Calculated properties

Task: estimate the DFT-r2SCAN result for cubic Laves phase Co2Nb.
Answer: a-axis length 6.670 Å
Experimentally, it has a = 6.778 Å (293 K, X-ray powder diffraction with Si internal standard).

Task: estimate the DFT-r2SCAN result for Ni substituting for Al in TaIr3Al2 (space group P4/mmm) (1 in 8).
Answer: a-axis length 2.908 Å, cell length c 10.03 Å, doped-site bond distance d_avg, averaged over the 8 nearest neighbours 2.569 Å and relative change in mean atomic volume -0.366 %